We ran PBEsol on orthorhombic Y2Ga4AlBN8 (space group Amm2) and found that its strong-absorption edge at α = 10 × 10⁴ cm⁻¹ is 2.740 eV, its reflectivity R(λ = 589 nm) is 24.45 %, its index of refraction at 589 nm is 2.942, its extinction coefficient k at 589 nm is 0.194, its index of refraction at 193 nm is 2.245 and its extinction coefficient k at 193 nm is 1.764.
When tetragonal Ca2PbO4 (space group I4/mmm) (fixed Ca2ZrO4 cell) is calculated with DD-RSH-CAM, the computed minimum direct band gap is 4.659 eV.
We ran LDA (VWN) on cubic PbHfO3 (space group Pm-3m) and found that its computed energy gap is 2.4 eV. In experiments on PbHfO3 (perovskite, Pbam), the band gap is 3.4 eV (optical measurement).
When rhombohedral Ti5Pt4NiGe5 (space group R3m) is calculated with r2SCAN, the formation energy is -0.9 eV/atom.
When tetragonal CrBO4 (space group I-4) is calculated with r2SCAN+rVV10, the highest spin magnetic moment among all atomic sites is 1.054 μB.
When hexagonal BaPt3Cu2 (space group P6/mmm) (uniaxially strained by -2.4% along [0001]) is calculated with HSE06, the mean atomic volume is 18 Å³ per atom.
When orthorhombic Ta5Al (space group Cmmm) (uniaxially strained by +2.25% along [010]) is calculated with EAM (force field) (remark: doubtful: it relaxed to a cell whose proportions differ from the given one's by over 8%), the E_strained − E_unstrained is 4.692 meV/atom and the uniaxial normal stress (compression negative) is 3.719 GPa.
We ran Stillinger-Weber (force field) on monoclinic Cd5ZnS2Te4 (space group Cm) (-1.5% (001) biaxial strain) and found that its mean atomic volume is 29 Å³ per atom.